spinel CuHf$_2$S$_4$
functional: r2SCAN+rVV10
magnetization M: 0.0 μ_B/atom

CaAgIn$_4$ (#63)
functional: revTPSS
magnetization M: 0.0 μ_B/atom

LaNiAl$_6$ (#123)
functional: r²SCAN
magnetization M: 0.0 μ_B/atom

Cu8Zn16Al8TeS31 (Cm)
functional: B3LYP
magnetization M: 0.0 μ_B/atom

cerium carbodiimide (#12)
functional: r2SCAN+rVV10
remark: the magnetic order is undecided
magnetization M: 0.0 μ_B/atom

Rb$_{16}$Li$_7$AuAl$_8$H$_{48}$ (#12)
functional: r2SCANh
magnetization M: 0.0 μ_B/atom

Nb$_3$Tc (#123)
functional: r²SCAN
magnetization M: 0.0 μ_B/atom

Heusler Fe2MnAl (Fm-3m)
functional: revTPSS
magnetization M: 0.0 μ_B/atom
lab value: saturation moment per atom 0.3425 μB (2 K, spontaneous magnetization)

O3-NaTiO$_2$
functional: r²SCAN
remark: the magnetic order is undecided
magnetization M: 0.0 μ_B/atom

KNa2GdBr6 (R3)
functional: r2SCAN+rVV10
remark: the magnetic order is undecided
magnetization M: 0.7 μ_B/atom

Sr$_5$Bi$_2$O$_2$ (#123)
functional: r²SCAN
magnetization M: 0.0 μ_B/atom

Hf$_2$TcPt (#225)
functional: r²SCAN
magnetization M: 0.0 μ_B/atom

Li$_5$Sr$_3$Cd$_2$ (#127)
functional: r2SCAN+rVV10
magnetization M: 0.0 μ_B/atom

Cu$_{15}$Si$_4$ (#220)
functional: r²SCAN
magnetization M: 0.0 μ_B/atom

Sr$_2$TaO$_4$ (#139)
functional: r²SCAN
magnetization M: 0.0 μ_B/atom

vanadium (#223)
functional: r²SCAN
magnetization M: 0.0 μ_B/atom